Computed values

[r²SCAN] Na₂CuFe₃O₈ in C2/m, monoclinic: average volume per atom = 11.4 Å³/atom
[r2SCAN+rVV10] Cs₂RbAg₃Bi₂ in R3̄m, rhombohedral: average volume per atom = 36.6 Å³/atom
[r2SCAN+rVV10] ZnBe₂MoN₄ in Pmn2₁, orthorhombic: average volume per atom = 9.8 Å³/atom
[r2SCAN+rVV10] ordered ZrI₀.₅Br₁.₅ in Cm, monoclinic: average volume per atom = 27.7 Å³/atom
[GGA-PBE] SrWO4 in I41/amd: average volume per atom = 17.4 Å³/atom
[r2SCAN+U] Na5Ti3O8 in F222: average volume per atom = 10.8 Å³/atom
[r²SCAN] Pd3B in Pnma: average volume per atom = 12.7 Å³/atom; vs measured: volume 12.49 Å³/atom (diffraction)
[HSE] CaYCuS₃ in Cmcm, orthorhombic: average volume per atom = 20.8 Å³/atom
[GGA-PBE] Ta2Ni5 in C2/m: average volume per atom = 12.8 Å³/atom
[r²SCAN] Heusler Pd2MnAl in Fm-3m: average volume per atom = 14.5 Å³/atom
[r2SCAN+U] iron(II) phosphite (FeHPO₃) in C2/m, monoclinic: average volume per atom = 11.6 Å³/atom
[r2SCAN+U] LaEuFe2O6 in Pmn21: average volume per atom = 11.9 Å³/atom
[r²SCAN] CuTa₃S₆ in Cm, monoclinic: average volume per atom = 18.3 Å³/atom
[GGA-PBE] K₂Ga₃ in I4/mmm, tetragonal: average volume per atom = 28.7 Å³/atom
[GGA-PBE] Ta₃Co₇B₂ in R3̄m, rhombohedral: average volume per atom = 11.3 Å³/atom
[r²SCAN] Th₃Mn₂Co₂Si₄ in Immm, orthorhombic: average volume per atom = 18.6 Å³/atom
[GGA-PBE] Rb₂TiSe₃ in Cmcm, orthorhombic: average volume per atom = 33.3 Å³/atom
[r2SCAN+U] Cs3FeO4 in P-42m: average volume per atom = 46.3 Å³/atom
[r²SCAN] Na₄NiO₄ in P1̄, triclinic: average volume per atom = 12.9 Å³/atom
[r2SCAN+rVV10] Fr₂CdSnPo₄ in Fddd, orthorhombic: average volume per atom = 44.8 Å³/atom
[r²SCAN] Ca₂TiReO₆ in P2₁/c, monoclinic: average volume per atom = 11.4 Å³/atom
[rev-vdW-DF2] CaThSe₃ in R3̄, rhombohedral: average volume per atom = 31.0 Å³/atom
[r²SCAN] Li₂Ni₁₂P₇ in P6̄, hexagonal: average volume per atom = 11.6 Å³/atom; vs measured: volume 12.07 Å³/atom (diffraction)
[r²SCAN] YNiRuSi₂ in I4̄m2, tetragonal: average volume per atom = 15.6 Å³/atom